Al2InGaTeSe3, Sn substituting for Al (next to 1 Ga and 3 Se) in a sheet, 1 in 8 by LDA (remark: doubtful) -> work function 4.67 eV
Fe2TeSe3 (space group Pm) by rSCAN (remark: doubtful: it includes the strain energy of another functional's geometry) -> energy of mixing from FeTe2 and FeSe2 in the Pnnm structure 30.72 meV/atom
Ba2SbVO6 (space group Fm-3m) by PBEsol -> largest spin moment on one atom 1.781 μB
HgCd4S5 (space group Cm), N-for-S substitution (N_S) (site 3 of 5), 1 in 15 by LDA (remark: doubtful) -> net spin moment of the cell 0.000 μB, largest spin moment on one atom 0.000 μB
4H-SiC (space group P63mc), neutral C vacancy (site 2 of 2), 32-atom cell, Si-rich by PBE -> formation energy 3.46 eV
γ-MoC (space group P-6m2), (11-20) facet, 8.7 Å film by LDA (remark: doubtful: it includes the strain energy of another functional's geometry) -> surface energy 3.83 J/m2
CaH2 (space group Fm-3m), (110) facet, 17.1 Å film by HSE06 -> electron affinity 1.81 eV
luzonite-type Ga3InP4 (space group P-43m) by PBEsol+D3 -> volume 21.4 Å³/atom
Hf5Si3 (space group P63/mcm), Nb substituting for Hf (15-fold site), 10% Nb by LDA -> density of states within about 0.4 eV of the Fermi level 0.574 states/eV per atom
SrEuSi3Ge (space group Imm2) by PBEsol -> computed band gap 0.00 eV
Sn5Si3 (space group P-43m) by BLYP -> energy of mixing from Si and Sn in the Fd-3m structure 161.7 meV/atom
alpha-quartz SiO2 by PBE -> volume 13.4 Å³/atom [experiment: volume = 12.56 Å³/atom (298 K, diffraction)]